crystal & symmetry & system & functional & remark & result & measured \\
\hline
Ir2ZnB2 & I4/mmm & - & revPBE & without LO-TO splitting & highest zone-center phonon frequency 700 cm⁻¹ & - \\
Ru2Ni2Cu & C2/m & -2.4% biaxial strain in the (100) plane & MACE-MPA-0 (machine-learned potential) & - & energy relative to the unstrained cell 15.49 meV/atom; mean in-plane stress, positive in tension -8.444 GPa & - \\
ordered MoS0.5Se0.5Te & P3m1 & - & DFT-LDA & doubtful: it includes the strain energy of another functional's geometry & formation energy -0.5 eV per atom & - \\
Se & P3$_1$21 & P = 1.5 GPa & PBE+D4 & - & volume 23 Å³ per atom & Se (P3121) at ambient pressure: volume = 26.10 Å³/atom (diffraction) \\
Ru$_2$TiAl$_3$ & Pmmm & same cell size and shape as Ru$_2$CoAl$_3$ & DFT (PBE) & - & density of states within about 0.4 eV of the Fermi level 0.594 states/eV per atom & - \\
C & R-3m & +1.6% biaxial strain in the (0001) plane & DFT-LDA & - & lowest optical phonon at the zone centre (negative if imaginary) 32.38 cm⁻¹ & - \\
Mo$_4$S$_7$Se & P3m1 & (0001)-plane biaxial strain: -3% & PBE+D3(BJ) & - & energy relative to the unstrained cell 29.55 meV/atom; mean in-plane stress, positive in tension -9.224 GPa & - \\
Sr$_3$ZrTi$_2$O$_9$ & P4/mmm & (001)-plane biaxial strain: +3% & rigid-ion Morse (force field) & - & energy relative to the unstrained cell 22.11 meV/atom; mean in-plane stress, positive in tension 8.559 GPa & - \\
KLaZr$_2$O$_6$ & Amm2 & - & MACE-MPA-0 (machine-learned potential) & without LO-TO splitting & highest zone-center phonon frequency 753 cm⁻¹ & - \\
Hf2N2ClBr & Pmm2 & - & DFT (PBE) & - & calculated band gap 2.2 eV & - \\
Co$_2$PdPtCu$_4$ & P4mm & same cell size and shape as Co$_2$NiPtCu$_4$ & DFT-LDA & - & net magnetic moment 0.4 μB per atom & - \\
Nb$_3$WSe$_8$ & Cmmm & P = 6 GPa & rSCAN & - & density of states within about 0.4 eV of the Fermi level 0.583 states/eV per atom & - \\
Gd2Cd6Si3 & P-62m & - & PBE+U & - & volume 22 Å³ per atom & - \\
Ta2NbC3 & C2/m & C2/m order & DFT (PBEsol) & doubtful: it includes the strain energy of another functional's geometry & formation energy -0.6 eV per atom & - \\
Sn2CGe & R3m & -1% uniaxial strain along [1-100] & DFT-LDA & - & volume 22 Å³ per atom & - \\
KLaTi2O6 & Pmm2 & +1.8% shear strain between [001] and [010] & PET-MAD-S 1.6 (machine-learned potential) & - & energy relative to the unstrained cell 1.242 meV/atom; shear stress 1.829 GPa & - \\